First-principles data

We ran GGA-PBEsol on the (100) surface of LiFeAs (P4/nmm) (7.5 Å film) (remark: doubtful) and found that its computed band gap is 0.00 eV.
We ran DFT-LDA on a slab model of the (311) surface of Sr (thickness of about 8 Å, with substitution of the outermost Sr by Cs) and found that its E_vac − EF is 2.19 eV.
We ran GGA-PBEsol on GaAl2P2As (Imm2) and found that its static relative permittivity is 11.7.
When zinc-blende SiGe is calculated with Tersoff (force field), the highest Gamma-point phonon wavenumber of the calculated cell is 446.5 1/cm and the mixing energy relative to Si and Ge in the Fd-3m structure is 8.959 meV/atom.
When the (110) surface of Pb4CdTe5 (I4/m) (7.1 Å film) is calculated with GGA-PBEsol, the surface energy γ is 0.31 J/m2.
We ran r2SCAN+rVV10 on a (001)-oriented surface of orthorhombic Ti3Sn (4.7 Å slab) (remark: doubtful: it includes the strain energy of another functional's geometry) and found that its surface energy γ is 1.86 J/m2.
When the (001) surface of galena (PbS) (Fm-3m) (17.7 Å film) is calculated with GGA-PBEsol, the ionization energy is 4.40 eV. Experimentally, PbS (Fm-3m) has an ionisation energy of 5 eV (photoemission threshold).
When PbHfO3 (Pbam) is calculated with HSE, the computed largest eigenvalue gap in the neighborhood of the Fermi level is 3.778 eV and the computed occupied-unoccupied gap is 3.778 eV. When PbHfO3 (Pbam) is measured, the band gap is 3.4 eV (perovskite, optical measurement).
We ran DFT-LDA on a (100)-oriented surface of GeSiO4 (Pmn21) (7.0 Å slab) and found that its computed band gap is 0.89 eV.
When Ta2PdS6 (C2/m) is calculated with PBE+D3(BJ), the electronic density of states near the Fermi level (within about 0.4 eV) is 0.138 states/eV per atom.
We ran PBE+D3(BJ) on a 2D sheet of ZrSSe (P3m1) (layer number N = 1) and found that its ionization energy is 5.76 eV.
We ran GGA-PBE on S-site As in Pt2SSeTe2 (Pm) (25% As doping) and found that its electronic density of states near the Fermi level (within about 0.4 eV) is 0.288 states/eV per atom.
We ran PET-MAD-S 1.6 (machine-learned potential) on a (001)-oriented surface of RuTe2 (Pa-3) (9.6 Å slab) and found that its surface energy γ is 0.92 J/m2.
When Si2CGe (Pmc21) is calculated with GGA-PBEsol, the electronic density of states near the Fermi level (within about 0.4 eV) is 0.105 states/eV per atom.
We ran GGA-PBE on a (100)-oriented surface of beta-Ga2O3 (C2/m) (6.0 Å slab) and found that its ionization energy is 7.05 eV.
We ran r2SCAN+SOC on a (100)-oriented surface of TiW (Cmmm) (6.3 Å slab) and found that its electronic density of states near the Fermi level (within about 0.2 eV) is 1.511 states/eV per atom.